First-principles data

When Cr1 Sn2 in I4/mmm, no. 139 is calculated with HSE06, the computed band gap is 0.5 eV.
When aluminum tantalate (AlTaO4) in P2/c, no. 13 is calculated with PBEsol, the computed band gap is 3.7 eV.
When Ga2 N7 Sc2 Y3 in I4/mmm, no. 139 (on the lattice of Y3Sc2In2N7) is calculated with r2SCAN+D3(BJ), the computed band gap is 0.6 eV.
When Al1 Cu2 Mg8 Zn1 in P422, no. 89 (-0.5% uniaxial strain along [001]) is calculated with PBEsol, the computed band gap is 0.0 eV.
When In2N in P63mc (on the lattice of Sc2N) is calculated with HSE12, the computed band gap is 0.0 eV.
When Au1 Sb1 Sn1 in Pmn2_1, no. 31 is calculated with HSE12s, the computed band gap is 0.0 eV.
When Ba1 Ge2 La1 Si2 in P-3m1, no. 164 is calculated with HSE06, the computed band gap is 0.0 eV.
We ran r2SCAN on Cl6 In2 La1 Na1 in R3, no. 146 and found that its computed band gap is 3.9 eV.
We ran HSE06 on orthorhombic lanthanum tantalate and found that its computed band gap is 4.9 eV.
We ran HSE06 on C3 Ge1 Si4 in P-43m, no. 215 (-3% biaxial strain in the (001) plane) and found that its computed band gap is 0.0 eV.
We ran LDA on Hg1 Mg3 S4 in P-43m, no. 215 and found that its computed band gap is 2.0 eV.
We ran revPBE0 on 4H-SnS2 in P63mc and found that its computed band gap is 2.9 eV. As measured, it has a band gap of 2.22 eV (4-layer polytype, optical absorption).
We ran WC on Al1 Hf1 S1 in P4/nmm, no. 129 (on the lattice of HfGaS) and found that its computed band gap is 0.0 eV.
We ran PBEsol+SOC on Hf2 N6 Ti1 Zr3 in P-62m, no. 189 and found that its computed band gap is 0.0 eV.
When LaIr3Rh2 in P6/mmm is calculated with HSE06, the computed band gap is 0.0 eV.
When Ge1 O8 P2 Sr1 in C2/m, no. 12 is calculated with RS-DDH, the computed band gap is 8.2 eV.
When Cd2 Hg2 Mg1 Se5 in I-4m2, no. 119 (-3.6% uniaxial strain along [110]) is calculated with HISS, the computed band gap is 1.2 eV.
When layered LCO (+1.2% uniaxial strain along [1-100]) is calculated with r2SCAN+rVV10, the computed band gap is 1.9 eV.
When In5 Sb3 Se3 in Pmm2, no. 25 is calculated with CAM-B3LYP, the computed band gap is 2.9 eV.
When Pb2 Zr1 in Cmcm, no. 63 is calculated with HSE06, the computed band gap is 0.0 eV.
We ran HISS on palmierite-type Ba3P2O8 and found that its computed band gap is 7.9 eV.
When Mg1 Te5 Zn4 in I-4m2, no. 119 is calculated with LDA, the computed band gap is 1.4 eV.
When Pb4SeTe3 in P4/mmm (+1.5% biaxial strain in the (110) plane) is calculated with PBEsol, the computed band gap is 0.3 eV.
We ran TPSS on At3 Ga2 in I4_1/amd, no. 141 (-1.5% biaxial strain in the (110) plane) and found that its computed band gap is 0.0 eV.